First-principles data

At the BEEF-vdW level, SmRh2 (Fd-3m) shows a lattice constant a of 7.651 Å. In the lab, it shows a = 7.492 Å (MgCu2 type, Rh-rich). According to AM05, γ-Ni$_{31}$Si$_{12}$ has a lattice constant a of 6.589 Å and a lattice constant c of 12.108 Å. Experimentally, it has a = 6.671 Å (trigonal P321, diffraction). At the revTPSS level, palladosilicide (dipalladium silicide) shows a lattice constant a of 6.499 Å and a lattice constant c of 3.406 Å. In experiments on it, a = 6.496 Å (Fe2P type (C22), Pd-rich limit). According to DFT-HSE06, nickel(II) orthosilicate spinel has a lattice constant a of 8.046 Å. When it is measured, a = 8.043 Å (γ (spinel), 296 K, X-ray diffraction). At the DFT-PBEsol level, full-Heusler VRu$_2$Ge shows a lattice constant a of 5.954 Å. At the DFT (LDA) level, wolframite-type magnesium tungsten oxide shows a lattice constant a of 4.634 Å, a lattice constant b of 5.617 Å, a lattice constant c of 4.876 Å and a cell angle β of 90.38 degrees. In experiments on it, a = 4.688 Å (single crystal, 293 K, single-crystal X-ray diffraction, on the paper's own axes). At the r2SCAN+D4 level, C15 Zn$_2$Zr shows a lattice constant a of 7.335 Å. In experiments on it, a = 7.39 Å (cubic). At the vdW-DF2 level, antifluorite Mg2Ge (Fm-3m) shows a lattice constant a of 6.489 Å. Measurements on it find a = 6.39 Å. At the r2SCANh level, NbBr$_5$ (niobium(V) bromide) (P-1) shows a lattice constant a of 6.721 Å, a lattice constant b of 7.298 Å, a lattice constant c of 9.852 Å, a cell angle α of 109.22 degrees, a cell angle β of 90.97 degrees and a cell angle γ of 116.08 degrees. According to RPBE, AgAsSe$_2$ (R-3m) has a lattice constant a of 3.953 Å and a lattice constant c of 20.108 Å. In the lab, it shows a = 3.915, c = 20.376 Å (diffraction). At the DFT-r2SCAN level, half-Heusler SnPdHf shows a lattice constant a of 6.323 Å. Experiment gives it a = 6.299 Å (diffraction). At the r2SCAN+D4 level, monoclinic thorium dicarbide shows a lattice constant a of 6.713 Å, a lattice constant b of 4.244 Å, a lattice constant c of 6.728 Å and a cell angle β of 103.58 degrees. Experiment gives it a = 6.691, b = 4.231, c = 6.744 Å (monoclinic C2/c, powder, on the paper's own axes).